Q: What does DFT (r2SCAN) give for triclinic CaLaZnNbO$_6$ (P1, triclinic)?
A: The volume per atom is 12.4 A^3/atom.

Q: What does PET-OMat-S (machine-learned potential) give for Ti2Au3Ag (P4mm) (remark: without LO-TO splitting)?
A: The highest optical phonon frequency at Γ is 237 cm^-1.

Q: What does DFT-PBEsol give for tetragonal ordered Rb$_2$S$_{0.5}$Se$_{0.5}$ (P4/mmm, tetragonal) (+1% biaxial strain in (001), no Poisson relaxation)?
A: The strain energy per atom is 0.857 meV per atom and the average in-plane stress (σ$_{xx}$ + σ$_{yy}$)/2 (tensile > 0) is 0.375 GPa.

Task: estimate the DD-RSH-CAM result for rhombohedral MgZn$_4$SeTe$_4$ (R3m, rhombohedral) (pressurized to 1 GPa).
Answer: calculated E$_g$^dir 2.149 eV

Q: What does PET-OMat-S (machine-learned potential) give for tetragonal W$_2$IrPt (P4/mmm, tetragonal)?
A: The volume per atom is 15.4 A^3/atom.

Task: estimate the PET-MAD-S 1.6 (machine-learned potential) result for hexagonal KLuPo$_2$ (P6$_3$/mmc, hexagonal).
Answer: lowest optical-branch frequency at the BZ center (negative for an imaginary mode) 21.84 cm^-1

Task: estimate the SevenNet-0 (machine-learned potential) result for CaCdSi2N4 (I-4).
Answer: ΔH$_f$ -0.93 eV per atom

Q: What does evGW@r2SCAN give for SiP (R-3m) (at 1.5 GPa)?
A: The calculated E$_g$^dir is 2.804 eV.
When SiP (Cmc21) at ambient pressure is measured, the band gap is 1.71 eV.

Task: estimate the DFT (r2SCAN) result for orthorhombic WSi$_3$C$_4$ (Amm2, orthorhombic) (-4.5% equibiaxial strain in (001)).
Answer: maximum distance from Si to its first-shell neighbors 1.931 Å and relative change in the (001) interplanar spacing 3.860 %

Task: estimate the GFN1-xTB (tight binding) result for rhombohedral Si$_5$CGe$_4$ (R3m, rhombohedral) (-2% strain applied along the [0001] axis).
Answer: electronic density of states near the Fermi level (within about 0.2 eV) 0.053 states/eV per atom, strain energy per atom 3.794 meV per atom and axial stress under uniaxial loading (tensile positive) -2.999 GPa

Q: What does AM05 give for orthorhombic TaVPt$_6$ (Cmmm, orthorhombic)?
A: The net magnetic moment μ is 0.08 μB/atom.

Task: estimate the hybrid DFT (HSE06) result for tetragonal V$_4$CoAg (P4/mmm, tetragonal).
Answer: calculated band gap 0.00 eV

Q: What does hybrid DFT (HSE06) give for tetragonal BaZn$_3$Al$_4$ (P4/mmm, tetragonal)?
A: The ΔH$_f$ is -0.15 eV per atom.

Task: estimate the optB86b-vdW result for tetragonal YZrNb$_2$Ge$_2$ (P4mm, tetragonal).
Answer: electronic density of states near the Fermi level (within about 0.2 eV) 0.749 states/eV per atom

Task: estimate the DFT-PBEsol result for ZnSiN2 (R3m).
Answer: bulk modulus 187 GPa

Q: What does HSE12s give for V3Ag (Cmmm) (on the lattice of V3Zn)?
A: The calculated band gap is 0.00 eV.